{"compound": "rhombohedral Co3Sn2Te2", "space_group": "R-3m, No. 166", "method": "LDA", "electronic density of states near the Fermi level (within about 0.2 eV) [states/eV per atom]": 0.791}
{"compound": "rhombohedral ordered Ta0.5Nb0.5Si", "space_group": "R-3m, No. 166", "system": "at 20 gigapascals", "method": "PBEsol", "change in cell volume [%]": -9.438}
{"compound": "trigonal CdI4Pb", "space_group": "P3m1, No. 156", "method": "PET-OMat-S+D3(BJ) (machine-learned potential)", "elastic stiffness c44 [GPa]": 5.76, "VRH Poisson's ratio": 0.292}
{"compound": "Cd2SSe", "space_group": "R3m", "method": "LDA", "theoretical energy band gap [eV]": 0.69}
{"compound": "Sr2HfLaO6", "space_group": "Fm-3m", "method": "LAK", "electronic density of states near the Fermi level (within about 0.2 eV) [states/eV per atom]": 0.599}
{"compound": "tetragonal lanthanum disilicide", "space_group": "I4/mmm, No. 139", "method": "LDA", "cell volume per atom [A^3/atom]": 24.0}
{"compound": "monoclinic Al3GaIn2P6", "space_group": "Cm, No. 8", "method": "PBEsol", "remark": "doubtful", "effective mass of electrons [m₀]": 0.34}
{"compound": "cubic ordered Ba0.5Sr0.5TiO3", "space_group": "Fm-3m, No. 225", "system": "biaxial ε_∥ = -3%, (111) plane", "method": "CHGNet 0.3.0 (machine-learned potential)", "cell volume per atom [A^3/atom]": 12.2}
{"compound": "NiAsSe", "space_group": "P213", "system": "at 8 GPa", "method": "PBE", "electronic density of states near the Fermi level (within about 0.4 eV) [states/eV per atom]": 0.465}
{"compound": "monoclinic AlInN7Sc5", "space_group": "Cm, No. 8", "method": "r2SCAN", "minimum first-shell distance around Al [Å]": 2.154, "first-shell Al bond distance (max.) [Å]": 2.177}
{"compound": "hexagonal NbSe4W", "space_group": "P-6m2, No. 187", "method": "PBE+D3(BJ)", "cell volume per atom [A^3/atom]": 20.5}
{"compound": "Mn2SeTe", "space_group": "P-6m2", "method": "PBEsol", "remark": "not the ground state", "magnetic moment per atom [μB per atom]": 1.92}
{"compound": "hexagonal Al3As2P", "space_group": "P63mc, No. 186", "method": "PBEsol", "E_f [eV atom⁻¹]": -0.47}
{"compound": "rhombohedral AgNi", "space_group": "R-3m, No. 166", "system": "+0.5% [0001] uniaxial strain", "method": "WC", "remark": "doubtful", "electronic density of states near the Fermi level (within about 0.2 eV) [states/eV per atom]": 1.023}
{"compound": "monoclinic ordered Ba0.5Ca0.5Cd2Sb2", "space_group": "P2/m, No. 10", "method": "LDA", "electronic density of states near the Fermi level (within about 0.2 eV) [states/eV per atom]": 0.042}
{"compound": "wurtzite indium monophosphide", "space_group": "P63mc, No. 186", "method": "PBEsol", "calculated density [g/cm^3]": 4.769, "⟨d_NN⟩ [Å]": 2.543, "cell parameter a [Å]": 4.149, "lattice parameter c [Å]": 6.809, "mean bond length between the P site and its 4 nearest neighbours [Å]": 2.545, "experimental value": "InP (F-43m): density = 4.787 g/cm³ (300 K); InP (P63mc): a = 4.142, c = 6.801 Å (nanostructure, X-ray diffraction)"}
{"compound": "monoclinic cobalt monogermanide", "method": "r2SCAN", "electronic density of states near the Fermi level (within about 0.2 eV) [states/eV per atom]": 0.522}
{"compound": "Hf3Cr2N5", "space_group": "R-3m", "method": "MACE-MPA-0 (machine-learned potential)", "E_f [eV atom⁻¹]": -1.25}
{"compound": "SmPd2Al2", "space_group": "I4/mmm", "system": "on the lattice of SmPd2Ga2", "method": "PBE", "electronic density of states near the Fermi level (within about 0.2 eV) [states/eV per atom]": 1.970, "spin polarization P close to the Fermi level [%]": 65.88, "maximum site-projected spin moment [μ_B]": 5.435}
{"compound": "α-MoSi2", "space_group": "I4/mmm", "system": "-1.2% uniaxial strain along [001]", "method": "PET-MAD-S 1.6 (machine-learned potential)", "cell volume per atom [A^3/atom]": 13.2, "experimental value": "unstrained MoSi2 (I4/mmm): volume = 13.42 Å³/atom (diffraction)"}
{"compound": "tetragonal Fe2O6SnSr", "space_group": "P4/mmm, No. 123", "method": "HSE06", "magnetic moment per atom [μB per atom]": 0.82}
{"compound": "double perovskite Cs2AgInF6", "space_group": "Fm-3m", "method": "PBEsol", "effective mass of electrons [m₀]": 0.42}
{"compound": "layered lithium cobalt dioxide", "space_group": "R-3m, No. 166", "method": "PBE", "remark": "without LO-TO splitting", "highest optical phonon frequency at Γ [cm-1]": 569, "experimental value": "highest zone-centre phonon = 594 cm⁻¹ (powder, Raman mapping)"}
{"compound": "orthorhombic HgSeSnTe", "space_group": "Pmm2, No. 25", "method": "r2SCAN", "electronic density of states near the Fermi level (within about 0.2 eV) [states/eV per atom]": 0.185, "average electron speed at the Fermi level [10⁵ m/s]": 7.179}